Task: estimate the r2SCAN+U result for Ba4Fe4O11 (P1).
Answer: maximum local moment m_max 3.86 Bohr magnetons, saturation magnetic polarisation Js 0.12 T and energetic preference for ferromagnetism over the lowest-lying alternative ordering -94 meV per magnetic atom

Task: estimate the DFT-r2SCAN result for CaNi4O8 (R-3m).
Answer: maximum local moment m_max 1.66 Bohr magnetons, saturation magnetic polarisation Js 0.00 T and energetic preference for ferromagnetism over the lowest-lying alternative ordering -5 meV per magnetic atom

Task: estimate the r2SCAN+rVV10 result for MnGa2Se4 (I-4).
Answer: maximum local moment m_max 4.27 Bohr magnetons, saturation magnetic polarisation Js 0.00 T and energetic preference for ferromagnetism over the lowest-lying alternative ordering -9 meV per magnetic atom
As measured, it has an ordered moment of 4.8 μB (for Mn, neutron powder diffraction at 4.2 and 3 K).

Task: estimate the DFT-HSE06 result for K2BaMnV2O8 (P-3m1) (remark: the magnetic order is undecided).
Answer: maximum local moment m_max 4.27 Bohr magnetons, saturation magnetic polarisation Js 0.28 T and energetic preference for ferromagnetism over the lowest-lying alternative ordering 0.0 meV per magnetic atom

Task: estimate the DFT-r2SCAN result for MnCo3B4 (Pm).
Answer: maximum local moment m_max 2.19 Bohr magnetons, saturation magnetic polarisation Js 0.42 T, absolute DOS spin polarization at EF 64 % and energetic preference for ferromagnetism over the lowest-lying alternative ordering 12 meV per magnetic atom
In the lab, Co0.75Mn0.25B (alloy, Pnma) shows a saturation moment per atom of 0.2646 μB (VSM).

Task: estimate the DFT-r2SCAN result for PdIrO4 (P2/m).
Answer: maximum local moment m_max 0.42 Bohr magnetons, saturation magnetic polarisation Js 0.00 T, absolute DOS spin polarization at EF 0.00 % and energetic preference for ferromagnetism over the lowest-lying alternative ordering -31 meV per magnetic atom

Task: estimate the DFT-r2SCAN result for FeGe3 (Cmce).
Answer: maximum local moment m_max 1.83 Bohr magnetons, saturation magnetic polarisation Js 0.00 T, absolute DOS spin polarization at EF 0.00 % and energetic preference for ferromagnetism over the lowest-lying alternative ordering -29 meV per magnetic atom

Task: estimate the DFT-r2SCAN result for Sr2NdRuO6 (Pc) (remark: 4f moments left out).
Answer: maximum local moment m_max 1.62 Bohr magnetons, saturation magnetic polarisation Js 0.00 T and energetic preference for ferromagnetism over the lowest-lying alternative ordering -12 meV per magnetic atom